Computed values

We ran r2SCAN meta-GGA on Ca3CdO4 in Pmmm, #47 (-0.5% biaxial strain parallel to (001)) and found that its lattice constant a is 3.364 Å, its unit-cell edge length b is 4.750 Å, its unit-cell edge length c is 6.738 Å, its density is 4.575 g/cm³, its mean distance to the closest neighbouring atom is 2.370 Å and its min. O–1NN distance is 2.364 Å.

When CaFe2O4-type strontium indate (-1% biaxial strain parallel to (010)) is calculated with r2SCAN meta-GGA, the lattice constant a is 9.751 Å, the unit-cell edge length b is 3.298 Å, the unit-cell edge length c is 11.42 Å, the density is 6.894 g/cm³, the mean distance to the closest neighbouring atom is 2.212 Å and the min. In–1NN distance is 2.129 Å. Measurements on SrIn2O4 (Pnma) find a = 9.809, b = 3.265, c = 11.449 Å (diffraction, on the paper's own axes).

When AlB2N3 in P3m1, #156 (-1% biaxial strain parallel to (11-20)) is calculated with r2SCAN meta-GGA, the lattice constant a is 2.735 Å, the unit-cell edge length c is 6.695 Å, the density is 3.444 g/cm³, the mean distance to the closest neighbouring atom is 1.579 Å, the min. B–1NN distance is 1.511 Å and the largest B–ligand distance in the first coordination shell is 1.679 Å.

We ran r2SCAN meta-GGA on cubic spinel Ge2SiN4 (+3% biaxial strain parallel to (111)) and found that its lattice constant a is 8.197 Å, its density is 5.538 g/cm³, its mean distance to the closest neighbouring atom is 1.879 Å, its min. Ge–1NN distance is 2.015 Å, its largest Ge–ligand distance in the first coordination shell is 2.019 Å and its out-of-plane strain normal to (111) is -0.811 %.

When Zr4SnC2As in P-6m2 is calculated with r2SCAN meta-GGA, the lattice constant a is 3.431 Å, the unit-cell edge length c is 13.59 Å, the density is 6.984 g/cm³ and the mean distance to the closest neighbouring atom is 2.485 Å.

We ran r2SCAN meta-GGA on Nb3Au in P4/mmm, #123 and found that its lattice constant a is 3.377 Å, its unit-cell edge length c is 6.240 Å, its density is 11.10 g/cm³ and its mean distance to the closest neighbouring atom is 2.832 Å.

We ran DFT (PBEsol) on Zr2TiNi in P4mm, #99 and found that its lattice constant a is 3.077 Å, its unit-cell edge length c is 7.389 Å, its density is 6.859 g/cm³ and its mean distance to the closest neighbouring atom is 2.713 Å.

When SiSn in Pmma (+2.4% biaxial strain in the (001) plane) is calculated with r2SCAN meta-GGA, the lattice constant a is 4.285 Å, the unit-cell edge length b is 4.361 Å, the unit-cell edge length c is 5.930 Å, the density is 4.399 g/cm³, the mean distance to the closest neighbouring atom is 2.549 Å and the min. Si–1NN distance is 2.474 Å.